DFT results

LaPd2As2 (I4/mmm) was studied in r2SCAN, where its bulk modulus K equals 112 GPa.
Within HSE06, Au2K4O (I4/mmm) is found to have a mean atomic volume of 33.5 Å³/atom.
Within PBE, CuOs2Ta5 (I4/mmm) is found to have an E_form of -0.18 eV atom⁻¹.
When Ba2CePtO6 (Fm-3m) is measured, the volume is 14.86 Å³/atom (diffraction). Ba2CePtO6 (Fm-3m) was studied in PBE, where its mean atomic volume equals 15.3 Å³/atom.
yttrium oxide fluoride (R-3m) (spin-paired calculation) was studied in HSE06+D3, where its mean atomic volume equals 13.1 Å³/atom.
AlAcF6 (R-3m) was studied in r²SCAN0, where its computed energy gap equals 11.37 eV.
Within G0W0 from r²SCAN (with r²SCAN's spin-orbit coupling added), BaHF3 (P2_1/m) is found to have a minimum vertical band gap from one-shot GW with spin-orbit coupling of 11.57 eV and a computed offset of the smallest direct gap above the band gap in G0W0 with SOC of 0.05 eV.
Within HSE06, Zr5S9F2 (Cm) is found to have a computed minimum direct energy gap of 2.02 eV.
Within r2SCAN, Bi2AuGd3La3 (P-62m) is found to have a rigidity modulus of 28 GPa and a Young's modulus (Y) of 72 GPa.
Within r2SCAN, SrRb2S4 (I-42d) is found to have a computed minimum direct energy gap of 1.96 eV.
In the lab, Na2CO3 (C2/m) shows a density of 2.5 g/cm³ (298 K). monoclinic disodium carbonate was studied in HSE06, where its computed minimum direct energy gap equals 5.83 eV and its theoretical density equals 2.54 g/cm³.
Within r²SCAN+U, Mn3HF5 (Pmn21) is found to have a rigidity modulus of 29 GPa and a Young's modulus (Y) of 78 GPa.
BaTe2 (I4/mcm) was studied in r²SCAN+rVV10, where its theoretical density equals 5.63 g/cm³, its E_hull (compound itself excluded from the hull) equals -5 meV per atom and its cohesion energy equals 3.84 eV atom⁻¹.
Within r2SCAN, MgY2Ge2 (Immm) is found to have an E_form of -0.77 eV atom⁻¹.
Au4Rb3Cs (Pm-3m) was studied in PBE, where its mean atomic volume equals 46.9 Å³/atom.
Within r2SCAN, YInSe2 (R-3m) is found to have an electronic contribution to the dielectric constant from r2SCAN of 8.51.
CoK2O3 (Imm2) was studied in r²SCAN+U, where its computed minimum direct energy gap equals 1.38 eV.
NaLi2MoF6 (R3) was studied in r²SCAN+U, where its mean atomic volume equals 11.7 Å³/atom.
Within r2SCAN, nickel(III) fluoride (R-3) is found to have a theoretical density of 4.52 g/cm³, an E_hull (compound itself excluded from the hull) of -109 meV per atom and a cohesion energy of 3.77 eV atom⁻¹.
Mn2TiO4(OH)2 (C2/m) was studied in r²SCAN+U, where its E_form equals -2.11 eV atom⁻¹.
PdRb2I5Br (Fmm2) was studied in HSE06, where its computed energy gap equals 0.77 eV.
PdCuBa2O4 (Pmma) was studied in r²SCAN+rVV10, where its net spin moment equals 0.00 μB per atom.
Experimentally, ThOS (P4/nmm) has an optical gap of 2.22 eV (at an unstated temperature, by optical absorption, on a single crystal) and a density of 8.78 g/cm³ (PbFCl type, X-ray density). thorium oxide sulfide (P4/nmm) was studied in HSE06, where its computed minimum direct energy gap equals 2.00 eV, its theoretical density equals 8.80 g/cm³ and its E_hull (compound itself excluded from the hull) equals -107 meV per atom.
BiCaLi (P6_3mc) was studied in r²SCAN+rVV10, where its rigidity modulus equals 29.5 GPa and its Young's modulus (Y) equals 69.5 GPa.